PbSiO3 (space group Pm-3m) by r2SCAN+D3(BJ) => volume 10.0 Å³/atom [observed: PbSiO3 (P2/c): volume 14.79 Å³/atom (diffraction)]